Simulation summary

| compound | space group | experiment | functional | result |
|---|---|---|---|---|
| cubic Laves phase LaIr2 | - | a = 7.688 Å (C15 Cu2Mg type) | LDA | lattice constant a 7.590 Å |
| Cr2GeC MAX phase | P63/mmc | a = 2.954, c = 12.08 Å (MAX phase) | PBE+D3 | lattice constant a 2.914 Å; lattice constant c 11.901 Å |
| orthorhombic Li2CdGeS4 | Pmn21 | a = 7.737, b = 6.85, c = 6.369 Å (296 K, diffraction, on the paper's own axes) | PBE+D3 | lattice constant a 7.736 Å; lattice constant b 6.734 Å; lattice constant c 6.351 Å |
| 1T-SnS2 | - | a = 3.65, c = 5.89 Å (CdI2 type) | SCAN | lattice constant a 3.670 Å; lattice constant c 6.161 Å |
| cervantite (SbO2) | - | a = 5.434, b = 4.809, c = 11.779 Å (single crystal, single-crystal X-ray diffraction, on the paper's own axes) | rVV10 | lattice constant a 5.574 Å; lattice constant b 4.916 Å; lattice constant c 11.977 Å |
| monoclinic CuP2 | P21/c | a = 5.8, b = 4.806, c = 7.526 Å (X-ray diffraction, on the paper's own axes) | SCAN | lattice constant a 5.748 Å; lattice constant b 4.771 Å; lattice constant c 7.488 Å; cell angle β 112.44 degrees |
| cubic Ca4Al6WO16 | I-43m | a = 9.29 Å (diffraction) | LDA | lattice constant a 9.263 Å |
| cubic OsSe2 | Pa-3 | a = 5.94 Å (C2 (pyrite type), diffraction) | PBE0 | lattice constant a 5.941 Å |
| monoclinic Tl3CuNb2Se12 | P21/c | - | r2SCAN-L | lattice constant a 9.727 Å; lattice constant b 13.602 Å; lattice constant c 17.205 Å; cell angle β 118.09 degrees |
| monoclinic CaB4O7 | P21/c | - | revPBE+D3 | lattice constant a 7.811 Å; lattice constant b 9.952 Å; lattice constant c 14.468 Å; cell angle β 121.61 degrees |
| roaldite (Fe4N) | - | a = 3.801 Å (γ, powder, in multiphase product, ammonia at 350 C, X-ray diffraction) | BEEF-vdW | lattice constant a 3.816 Å |
| triclinic NaSi3BO8 | P-1 | a = 7.839, b = 12.373, c = 6.807 Å (triclinic feldspar, B ordered in T1o, single crystal, 300 K, C-1 setting, single-crystal X-ray diffraction, on the paper's own axes) | SCAN | lattice constant a 6.805 Å; lattice constant b 7.168 Å; lattice constant c 7.418 Å; cell angle α 115.46 degrees; cell angle β 100.65 degrees; cell angle γ 107.05 degrees |
| CuFeS2 | I-42d | a = 5.29, c = 10.425 Å (polycrystal, powder X-ray diffraction) | RPBE | lattice constant a 5.338 Å; lattice constant c 10.537 Å |
| rhombohedral Tl2O | R-3m | a = 3.516, c = 37.84 Å (diffraction) | PBE0 | lattice constant a 3.553 Å; lattice constant c 39.594 Å |
| trigonal CsNO3 | P31 | a = 10.902, c = 7.74 Å (diffraction) | AM05 | lattice constant a 11.115 Å; lattice constant c 7.855 Å |
| alpha-Bi2O2(SeO3) | - | a = 11.425, b = 16.244, c = 5.487 Å (293 K, diffraction, on the paper's own axes) | r2SCAN+D3 | lattice constant a 11.358 Å; lattice constant b 16.270 Å; lattice constant c 5.480 Å |
| MgCr2O4 | Fd-3m | a = 8.32 Å (H1_1 (spinel type), diffraction) | vdW-DF3-opt2 | lattice constant a 8.330 Å |
| orthorhombic GdScO3 | Pnma | a = 5.481, c = 7.929 Å (orthorhombic perovskite, Pbnm setting, on the paper's own axes) | r2SCAN+D4 | lattice constant a 5.737 Å; lattice constant b 7.922 Å; lattice constant c 5.466 Å |
| orthorhombic CsDyCdSe3 | Cmcm | a = 4.242, b = 15.827, c = 11.083 Å (153 K, diffraction, on the paper's own axes) | vdW-DF-cx | lattice constant a 4.219 Å; lattice constant b 15.784 Å; lattice constant c 10.979 Å |
| CsCl-type ScAu | - | a = 3.37 Å (diffraction) | SCAN | lattice constant a 3.354 Å |
| D022 TiAl3 | - | a = 3.844, c = 8.596 Å (D0_22) | rev-vdW-DF2 | lattice constant a 3.831 Å; lattice constant c 8.601 Å |
| alpha-B6O | - | a = 5.367, c = 12.325 Å | GGA-PBE | lattice constant a 5.391 Å; lattice constant c 12.316 Å |
| B2 IrAl | - | a = 2.983 Å (CsCl type) | r2SCAN+D3 | lattice constant a 2.980 Å |
| AuCu3-type TmPt3 | - | a = 4.042 Å (ordered Cu3Au type) | vdW-DF2 | lattice constant a 4.229 Å |